* shcherbinaite (V<sub>2</sub>O<sub>5</sub>): r2SCAN (remark: without LO-TO splitting) highest zone-center phonon frequency 1055 cm⁻¹ [experiment: highest zone-centre phonon 992 cm⁻¹ (Raman spectroscopy)]
* monoclinic FrAgF<sub>5</sub> (C2/m, No. 12), (010)-plane biaxial strain: +2%: HISS calculated band gap 0.00 eV